Within DFT (PBEsol), Mg2RhIn3 (Pmma) is found to have a density of states within about 0.4 eV of the Fermi level of 0.341 states/eV per atom. YMn3Al3GaO12 (#148) was studied in r2SCAN+rVV10 (remark: not the ground state), where its volume equals 9.3 Å³/atom. intermetallic Mg8Rh2Au (#12) was studied in r2SCAN meta-GGA, where its shortest distance between two atoms equals 2.651 Å. Within DFT (PBEsol), neutral interstitial H in intermetallic Fe13Ga9 (#12) (supercell size: 44 atoms) is found to have a density of states within about 0.4 eV of the Fermi level of 0.763 states/eV per atom, a spin polarisation near the Fermi level of -40.81 %, a net spin moment of the cell of 51.02 μB and a largest spin moment on one atom of 2.179 μB. Within DFT (PBEsol), Bi on the Te site (4-fold site) in K6InTe4Cl (#186) (substituted fraction x = 1/16) is found to have a net spin moment of the cell of 1 μB and a largest spin moment on one atom of 0.331 μB. The (100) surface of AgCl (P42/mnm) (7.1 Å film) was studied in HSE06 hybrid DFT, where its theoretical smallest direct gap equals 2.992 eV. When bulk AgCl (Fm-3m) is measured, the smallest direct gap is 5.1 eV (roughly, at an unstated temperature, from the absorption edge). Within optB88-vdW, neutral interstitial Li in CdZn2SeTe2 (#21) (24-atom supercell, referenced to the pure elements) (remark: doubtful: it includes the strain energy of another functional's geometry) is found to have a defect formation energy of -0.23 eV. Within PET-OMat-S (machine-learned potential), intermetallic MgCe2Ni2 (100) (#127) (thickness t = 3.7 Å) is found to have a surface energy of 0.75 J/m2. strontium nickel iridium oxide (Sr3NiIrO6) (#167) was studied in DFT (PBEsol) (remark: doubtful: the moment doesn't fit the electron count, so bands are partly filled on this k-mesh), where its density of states within about 0.4 eV of the Fermi level equals 0.585 states/eV per atom, its spin polarisation near the Fermi level equals -4.02 % and its largest spin moment on one atom equals 1.298 μB. As measured, Sr3NiIrO6 (R-3c) has an ordered moment of 1.5 μB (rhombohedral chain structure (K4CdCl6-type), for Ni, 2 K, neutron powder diffraction). The (100) surface of Sr2Cu3O5 (Cmmm) (5.8 Å film) was studied in r2SCAN meta-GGA, where its density of states within about 0.2 eV of the Fermi level equals 0.272 states/eV per atom. Cu substituting for Fe (next to 8 Fe) in Fe9PtNi2 (P4/mmm) (1 in 18) was studied in SOGGA, where its density of states within about 0.4 eV of the Fermi level equals 1.313 states/eV per atom, its spin polarisation near the Fermi level equals -12.23 % and its largest spin moment on one atom equals 2.540 μB. Within r2SCAN meta-GGA, KTlI2 (C2/m) is found to have a bulk modulus of 14 GPa.